compound, space group, case, functional, average volume per atom [Å3/atom], experimental value
cubic ZnSe, -, -, Stillinger-Weber (force field), 22.8, volume 22.76 Å³/atom (diffraction)
orthorhombic CdZnSeTe, Pmm2, +1% (001) biaxial strain, LDA, 26.9, -
trigonal HfMoN2, P-3m1, -0.8% (10-10) biaxial strain, r²SCAN, 10.8, -
trigonal ScInGeS, P3m1, -, r²SCAN+rVV10, 24.8, -
Mg4ZrSnO8, P2/m, -, r²SCAN, 11.3, -
trigonal WMoSi2C4, P3m1, +0.5% (0001) biaxial strain, PET-OMAD-S (machine-learned potential), 11.5, -
tetragonal CuBiO2, P4mm, at 2 GPa, GGA-PBEsol, 13.6, -
monoclinic TaNbP2, C2/m, -, GGA-PBE, 16.6, -
wurtzite-derived MgGeN2, -, -, PET-OMAD-S (machine-learned potential), 11.8, -
rhombohedral Lu2ScAlO6, R-3, "ordered, space group R-3, 36% unlike pairs", GGA-PBEsol, 11.7, -
Ta2TiVC4, Pmmm, +1.6% biaxial strain in the (010) plane, PET-OMat-S (machine-learned potential), 10.8, -
tetragonal Sr2HfSnO6, I4/m, -, MACE-MPA-0 (machine-learned potential), 13.8, -
hexagonal LaYSc2O6, P-6m2, -, SevenNet-0 (machine-learned potential), 14.6, -
8H-ZnS, -, at 4 GPa, SevenNet-0+D3(BJ) (machine-learned potential), 18.6, "ZnS (8-layer polytype, P63mc) at ambient pressure: volume 19.71 Å³/atom (diffraction)"
trigonal ZrSiC2, P3m1, -, PET-OMAD-S (machine-learned potential), 13.2, -
orthorhombic Hf2ZrTiO8, Pmm2, -, PET-OMAD-S+D3(BJ) (machine-learned potential), 10.5, -
monoclinic Sn2GeSiO8, C2/m, -, rigid-ion Morse (force field), 10.4, -
orthorhombic Cr2Re2O9, Fdd2, -, PBE+U, 12.4, -
rhombohedral HgPbSTe, R3m, at 2 GPa, r²SCAN, 32.9, -
orthorhombic CuGaSSe, Pmm2, +1% (001) biaxial strain, PET-OMAD-S+D3(BJ) (machine-learned potential), 19.3, -
cubic Zn4TeO7, F-43m, -, GGA-PBEsol, 13.4, -
ScTaMo2, P2/m, -1% biaxial strain in the (001) plane, PET-OMAD-S (machine-learned potential), 16.6, -
rhombohedral Sn5Ge6Si3, R3m, -0.5% (0001) biaxial strain, PET-OMat-S+D3(BJ) (machine-learned potential), 26.3, -
InGaAlP3, P3m1, -, GGA-PBE, 22.6, -